HfO2 [P42/nmc], at 7.5 GPa
functional: r2SCAN
modulus of rigidity (Hill average): 96.90 GPa
Hill Young's modulus E_H: 256.8 GPa
C11: 457.2 GPa
C12: 280.6 GPa
C13: 94.29 GPa
experimental value: HfO2 (P21/c) at ambient pressure: shear modulus 109.2 GPa (powder, sonic resonance at room temperature); HfO2 (phase not stated) at ambient pressure: Young's modulus 220 GPa

SrHgIn2Ge [I4mm, #107]
functional: PET-MAD-S 1.6 (machine-learned potential)
modulus of rigidity (Hill average): 12.29 GPa
Hill Young's modulus E_H: 33.82 GPa
C11: 58.66 GPa
C12: 41.14 GPa
C13: 36.20 GPa
C33: 64.18 GPa

CoPt [Pmma, #51]
functional: EAM (force field)
remark: not the ground state
modulus of rigidity (Hill average): 51.89 GPa
Hill Young's modulus E_H: 144.5 GPa
highest zone-center phonon frequency of the computed cell: 258.3 1/cm
Poisson's ratio ν_H in the Hill approximation: 0.393
polycrystalline longitudinal elastic wave velocity v_l: 4.210 km/s
speed of sound (shear waves, polycrystal): 1.769 km/s
experimental value: CoPt (phase not stated): Young's modulus 196.13 GPa (tempered after quenching, partly ordered)

Na2Al2SeS3 [P1, #1]
functional: PET-OMat-S (machine-learned potential)
modulus of rigidity (Hill average): 10.82 GPa
Hill Young's modulus E_H: 26.30 GPa
highest zone-center phonon frequency of the computed cell: 485.1 1/cm
alloy formation enthalpy from the C2/c parent compounds NaAlSe2 and NaAlS2: 2.452 meV per atom
Poisson's ratio ν_H in the Hill approximation: 0.215
polycrystalline longitudinal elastic wave velocity v_l: 3.551 km/s

Mg2ZnBN3 [P6_3/mmc, #194]
functional: PET-OMat-S (machine-learned potential)
modulus of rigidity (Hill average): 42.23 GPa
Hill Young's modulus E_H: 112.2 GPa
C11: 178.0 GPa
C12: 88.70 GPa
C13: 52.31 GPa
C33: 241.6 GPa

Ga2AlN2P [P3m1, #156]
functional: PET-MAD-S 1.6 (machine-learned potential)
modulus of rigidity (Hill average): 72.76 GPa
Hill Young's modulus E_H: 186.8 GPa
C11: 230.9 GPa
C12: 89.25 GPa
C13: 94.23 GPa
C33: 282.5 GPa

CaGeF6 [R-3, #148]
functional: PET-MAD-S 1.6 (machine-learned potential)
modulus of rigidity (Hill average): 17.69 GPa
Hill Young's modulus E_H: 36.94 GPa
C11: 34.98 GPa
C12: -13.39 GPa
C13: 14.09 GPa
C33: 49.40 GPa

Ga3TeSe2 [Cm, #8]
functional: rVV10
modulus of rigidity (Hill average): 15.46 GPa
Hill Young's modulus E_H: 39.26 GPa
Poisson's ratio ν_H in the Hill approximation: 0.270

AlNbO4 [Cmmm]
functional: MACE-MPA-0+D3(BJ) (machine-learned potential)
modulus of rigidity (Hill average): 101.9 GPa
Hill Young's modulus E_H: 263.2 GPa
Poisson's ratio ν_H in the Hill approximation: 0.291
polycrystalline longitudinal elastic wave velocity v_l: 8.454 km/s
speed of sound (shear waves, polycrystal): 4.588 km/s
elastic-constant Debye temperature T_D: 695.8 K

RhPdAg4 [Pmmm, #47]
functional: SevenNet-0 (machine-learned potential)
modulus of rigidity (Hill average): 18.74 GPa
Hill Young's modulus E_H: 53.04 GPa
Poisson's ratio ν_H in the Hill approximation: 0.415
polycrystalline longitudinal elastic wave velocity v_l: 3.516 km/s
speed of sound (shear waves, polycrystal): 1.337 km/s
elastic-constant Debye temperature T_D: 175.9 K

Mg3SnTe4 [R-3m, #166]
functional: MACE-MPA-0 (machine-learned potential)
modulus of rigidity (Hill average): 23.96 GPa
Hill Young's modulus E_H: 60.04 GPa
C11: 69.38 GPa
C12: 24.74 GPa
C13: 26.41 GPa
C33: 70.52 GPa

Sc4Au3In [R-3m, #166]
functional: PET-OMat-S (machine-learned potential)
modulus of rigidity (Hill average): 30.47 GPa
Hill Young's modulus E_H: 82.15 GPa
C11: 139.4 GPa
C12: 75.84 GPa
C13: 56.73 GPa
C33: 153.1 GPa

YBiS2Se [P2/m, #10]
functional: PET-OMAD-S+D3(BJ) (machine-learned potential)
modulus of rigidity (Hill average): 19.89 GPa
Hill Young's modulus E_H: 50.82 GPa
highest zone-center phonon frequency of the computed cell: 276.7 1/cm
alloy formation enthalpy from the R-3m parent compounds Bi2S2Se and Y2S2Se: 17.33 meV per atom
Poisson's ratio ν_H in the Hill approximation: 0.278

Sr2MgTe3 [P-3m1]
functional: PET-OMat-S (machine-learned potential)
modulus of rigidity (Hill average): 19.66 GPa
Hill Young's modulus E_H: 49.91 GPa
C11: 57.93 GPa
C12: 24.58 GPa
C13: 24.40 GPa
C33: 62.30 GPa

PtCu6Zn [P4/mmm, #123]
functional: MACE-MPA-0 (machine-learned potential)
modulus of rigidity (Hill average): 46.73 GPa
Hill Young's modulus E_H: 126.0 GPa
C11: 232.1 GPa
C12: 69.05 GPa
C13: 121.6 GPa
C33: 162.7 GPa

BaSrMgB2O6 [Cm, #8]
functional: PBEsol
modulus of rigidity (Hill average): 43.46 GPa
Hill Young's modulus E_H: 113.2 GPa
Poisson's ratio ν_H in the Hill approximation: 0.303
polycrystalline longitudinal elastic wave velocity v_l: 5.723 km/s
speed of sound (shear waves, polycrystal): 3.043 km/s

Ti6Ga2C [Fm-3m, #225]
functional: MACE-MPA-0 (machine-learned potential)
modulus of rigidity (Hill average): 54.67 GPa
Hill Young's modulus E_H: 145.1 GPa
C11: 170.1 GPa
C12: 124.2 GPa
C44: 96.50 GPa
Poisson's ratio ν_H in the Hill approximation: 0.327

K2ScO6Cl [Fm-3m]
functional: PBEsol
modulus of rigidity (Hill average): 91.23 GPa
Hill Young's modulus E_H: 223.2 GPa
Poisson's ratio ν_H in the Hill approximation: 0.223
polycrystalline longitudinal elastic wave velocity v_l: 8.146 km/s
speed of sound (shear waves, polycrystal): 4.862 km/s

Na3LiZn2Ge2Se8 [P1, #1]
functional: r2SCAN
modulus of rigidity (Hill average): 10.55 GPa
Hill Young's modulus E_H: 28.49 GPa
highest zone-center phonon frequency of the computed cell: 324.3 1/cm
Poisson's ratio ν_H in the Hill approximation: 0.350
polycrystalline longitudinal elastic wave velocity v_l: 3.444 km/s
speed of sound (shear waves, polycrystal): 1.652 km/s

LuRhF6 [R-3]
functional: PBEsol
modulus of rigidity (Hill average): 21.22 GPa
Hill Young's modulus E_H: 41.38 GPa
C11: 36.70 GPa
C12: -17.02 GPa
C13: 14.06 GPa

MgPbS2 [C2/m, #12]
functional: PET-OMAD-S (machine-learned potential)
modulus of rigidity (Hill average): 34.09 GPa
Hill Young's modulus E_H: 86.24 GPa
Poisson's ratio ν_H in the Hill approximation: 0.265
polycrystalline longitudinal elastic wave velocity v_l: 4.326 km/s
speed of sound (shear waves, polycrystal): 2.447 km/s
elastic-constant Debye temperature T_D: 291.1 K

HgZnCdSe3 [Cc, #9]
functional: PBEsol
modulus of rigidity (Hill average): 18.55 GPa
Hill Young's modulus E_H: 50.09 GPa
highest zone-center phonon frequency of the computed cell: 210.7 1/cm
alloy formation enthalpy from the Cc parent compounds HgZn2Se3 and HgCd2Se3: 1.832 meV per atom
Poisson's ratio ν_H in the Hill approximation: 0.350
polycrystalline longitudinal elastic wave velocity v_l: 3.519 km/s

Na6S2Se [I4/mmm]
functional: PBEsol+U
modulus of rigidity (Hill average): 17.27 GPa
Hill Young's modulus E_H: 42.97 GPa
C11: 50.59 GPa
C12: 17.22 GPa
C13: 15.88 GPa

In2Ga2AlN5 [I-4m2, #119]
functional: PET-OMat-S (machine-learned potential)
modulus of rigidity (Hill average): 82.11 GPa
Hill Young's modulus E_H: 208.1 GPa
C11: 282.6 GPa
C12: 45.54 GPa
C13: 116.7 GPa
C33: 215.8 GPa

Zr4CN3 [P-3m1, #164]
functional: PET-OMat-S (machine-learned potential)
modulus of rigidity (Hill average): 140.2 GPa
Hill Young's modulus E_H: 348.8 GPa
C11: 431.8 GPa
C12: 134.5 GPa
C13: 105.1 GPa
C33: 490.9 GPa

RbK2LuBr6 [R3, #146]
functional: MACE-MPA-0 (machine-learned potential)
modulus of rigidity (Hill average): 4.21 GPa
Hill Young's modulus E_H: 11.25 GPa
C11: 18.63 GPa
C12: 9.87 GPa
C13: 9.06 GPa
C33: 12.62 GPa

BaSn2Te3 [C2/c, #15]
functional: PET-OMat-S (machine-learned potential)
modulus of rigidity (Hill average): 6.94 GPa
Hill Young's modulus E_H: 17.81 GPa
Poisson's ratio ν_H in the Hill approximation: 0.283
polycrystalline longitudinal elastic wave velocity v_l: 2.139 km/s
speed of sound (shear waves, polycrystal): 1.176 km/s
elastic-constant Debye temperature T_D: 112.5 K

KNa2AsO4 [I-42m, #121]
functional: PBEsol
modulus of rigidity (Hill average): 20.78 GPa
Hill Young's modulus E_H: 53.84 GPa
C11: 101.8 GPa
C12: 23.71 GPa
C13: 34.24 GPa

CdGaAsSe [R3m, #160]
functional: MACE-MPA-0 (machine-learned potential)
modulus of rigidity (Hill average): 19.79 GPa
Hill Young's modulus E_H: 52.30 GPa
C11: 77.63 GPa
C12: 33.10 GPa
C13: 30.35 GPa
C33: 98.46 GPa

ZnCN2 [R-3m, #166]
functional: PET-MAD-S 1.6 (machine-learned potential)
modulus of rigidity (Hill average): 34.76 GPa
Hill Young's modulus E_H: 95.00 GPa
C11: 150.3 GPa
C12: 70.35 GPa
C13: 84.82 GPa
C33: 381.9 GPa

In2PbI6 [R3, #146]
functional: PBEsol
modulus of rigidity (Hill average): 3.79 GPa
Hill Young's modulus E_H: 10.25 GPa
C11: 16.44 GPa
C12: 10.71 GPa
C13: 8.08 GPa

K2AuBr3Cl [Amm2, #38]
functional: MACE-MPA-0 (machine-learned potential)
modulus of rigidity (Hill average): 5.31 GPa
Hill Young's modulus E_H: 13.74 GPa
highest zone-center phonon frequency of the computed cell: 210.1 1/cm
alloy formation enthalpy from the P4/mmm parent compounds K2AuBr4 and K2AuCl4: 1.119 meV per atom
Poisson's ratio ν_H in the Hill approximation: 0.294
polycrystalline longitudinal elastic wave velocity v_l: 2.221 km/s